Computed values

DFT-r2SCAN predicts that beta-molybdenum disilicide (-3% [0001] uniaxial strain) has an E_strain of 15.64 meV/atom and a σ (uniaxial, tension positive) of -12.75 GPa.
DFT-PBEsol predicts that tetragonal Cd1 Co2 Fe1 (P4/mmm, no. 123) has a ΔEf of 0.31 eV atom⁻¹.
DFT-PBEsol predicts that hexagonal S1 Se5 Sn6 (P-62m, no. 189) (same cell size and shape as Pb6Se5S) has a density of states N(E) averaged over approximately EF ± 0.4 eV of 0.185 states/eV per atom.
DFT-PBEsol gives orthorhombic Co1 Ge1 Mo1 (Pnma, no. 62) a cell volume per atom of 13.1 Å3/atom.
Experimentally, unstrained UH2O4 (β, Pbca) has a refractive index of 1.78 (at 589 nm, greatest principal value). r2SCAN+D3(BJ) gives alpha-UH2O4 (biaxial ε∥ = +3%, (100) plane) a lowest zone-centre optic mode frequency (negative when imaginary) of 48.51 cm⁻¹, a relative permittivity εr (electronic contribution, averaged over directions) of 3.705 and a static refractive index n(0) averaged over directions of 1.925.
HISS gives rhombohedral Co4 Ge2 Ni1 (R-3m, no. 166) (biaxial ε∥ = +1.5%, (0001) plane) a density of states N(E) averaged over approximately EF ± 0.2 eV of 0.292 states/eV per atom, a near-EF spin polarization of -19.84 % and a max. atomic spin moment ms of 1.870 μ_B.
SevenNet-0 (machine-learned potential) gives monoclinic Au3 In4 (C2/m, no. 12) a lowest zone-centre optic mode frequency (negative when imaginary) of 26.23 cm⁻¹.
DFT-PBEsol gives trigonal O4 Si1 Sn1 (P312, no. 149) (biaxial ε∥ = +1.5%, (0001) plane) an E_strain of 3.661 meV/atom and a ⟨σ∥⟩ (tension positive) of 2.167 GPa.
DFT-r2SCAN predicts that hexagonal Cd3 S2 Te1 (P63mc, no. 186) has a cell volume per atom of 28.5 Å3/atom.
MACE-MPA-0 (machine-learned potential) gives tetragonal Ba2 O6 Sn1 Ta1 (P4/mmm, no. 123) a B0 of 99 GPa.
DFT-HSE06 gives rhombohedral Hg3 Mg2 S7 Zn2 (R3m, no. 160) a cell volume per atom of 23.3 Å3/atom.
DFT-HSE06 predicts that Ba2MnZnO2SeS (P3m1) (spins ferromagnetic) has a calculated band gap Eg of 1.89 eV.
DFT (LDA) predicts that triclinic C8H26Al2N4 (P-1, no. 2) has an electron effective mass m* of 1.11 m_e.
DFT-PBEsol predicts that orthorhombic Al1 Ru5 W2 (Amm2, no. 38) has a calculated band gap Eg of 0.00 eV.
DFT (LDA) gives tetragonal Ag1 Bi2 Ca1 (P4/nmm, no. 129) a B0 of 57 GPa.
DFT-r2SCAN predicts that orthorhombic B1 Cu2 In1 Se4 (Ama2, no. 40) has a reflectivity R(λ = 589 nm) of 29.10 %, a refractive index at 589 nm of 3.197, an optical constant k at λ = 589 nm of 0.649, a refractive index at 193 nm of 2.270 and an optical constant k at λ = 193 nm of 1.862.
DD-RSH-CAM gives monoclinic C7H8N4Te (P21, no. 4) a calculated band gap Eg of 3.49 eV.
r2SCAN+rVV10+SOC gives trigonal Hf7 N4 Ta1 (P3m1, no. 156) (biaxial ε∥ = -1.6%, (0001) plane) a density of states N(E) averaged over approximately EF ± 0.4 eV of 0.523 states/eV per atom.
PBEsol+D3(BJ) predicts that BaSrCuP2 (Cmc21) (remark: doubtful: it includes the strain energy of another functional's geometry) has a ΔEf of -0.76 eV atom⁻¹.
WC gives cubic lithium superoxide (Pa-3, no. 205) a density of states N(E) averaged over approximately EF ± 0.4 eV of 1.214 states/eV per atom.
BEEF-vdW gives PbSi5Ge6 (P3m1) (at 1.5 GPa) a calculated band gap Eg of 0.00 eV.
DFT-HSE06 predicts that SrCaF4 (P4/mmm) (-2% biaxial strain in the (001) plane) has a calculated smallest valence-to-conduction band gap at the same k-point of 9.201 eV, a hole effective mass (harmonic mean over directions) of 2.051 m_e, an E_strain of 5.990 meV/atom and a ⟨σ∥⟩ (tension positive) of -3.288 GPa.
DFT-r2SCAN gives tetragonal N1 O1 Zr4 (I41md, no. 109) (-3% uniaxial deformation along [001], cell otherwise fixed) (remark: doubtful: the average over energy may be far from the value at the Fermi level itself, and can even change the other way) a density of states N(E) averaged over approximately EF ± 0.4 eV of 0.448 states/eV per atom.
DFT-PBEsol predicts that orthorhombic Fe3 Mn13 (Amm2, no. 38) (biaxial ε∥ = +1.2%, (100) plane) (remark: doubtful) has a cell volume per atom of 10.7 Å3/atom.
MACE-MPA-0 (machine-learned potential) gives orthorhombic Fe2 La1 N1 Si2 (Cmmm, no. 65) (remark: not the ground state; doubtful) a cell volume per atom of 14.0 Å3/atom.
PET-OMat-S (machine-learned potential) gives orthorhombic Mn1 Pd11 (Immm, no. 71) (+1.6% biaxial strain parallel to (001), zero out-of-plane strain) (remark: not the ground state) an E_strain of 7.393 meV/atom and a ⟨σ∥⟩ (tension positive) of 4.818 GPa.
DFT-PBEsol gives CaMgCo4 (F-43m) (-0.75% uniaxial strain along [001]) a cell volume per atom of 13.8 Å3/atom.
LAK gives monoclinic Mg6 Se1 Te5 (C2/m, no. 12) (-1.2% [010] uniaxial strain) (remark: doubtful) an electron effective mass m* of 0.24 m_e.
When InAs (wurtzite, P63mc) is measured, the band gap is 0.48 eV (nanostructure, 10 K, polarized photocurrent spectroscopy). DFT-HSE06 gives WZ indium arsenide ([0001]–[1-100] shear strain: +4.5%) a calculated smallest valence-to-conduction band gap at the same k-point of 0.394 eV, an E_strain of 4.899 meV/atom and a stress in shear of 1.230 GPa.
r2SCAN+rVV10 gives Cu2Se3 (Cmcm) (+2.4% biaxial strain in the (010) plane, other dimensions held) a density of states N(E) averaged over approximately EF ± 0.2 eV of 0.507 states/eV per atom, an E_strain of 6.586 meV/atom and a ⟨σ∥⟩ (tension positive) of 2.038 GPa.
rev-vdW-DF2 predicts that trigonal S3 Sb4 Se2 Te1 (P3m1, no. 156) (-1.5% [1-100] uniaxial strain) has an E_strain of 1.279 meV/atom and a σ (uniaxial, tension positive) of -0.989 GPa.
DFT-r2SCAN gives monoclinic Mn3 Pt7 (C2/m, no. 12) (-3% uniaxial deformation along [010], cell otherwise fixed) a net magnetic moment μ of 1.33 μB/atom.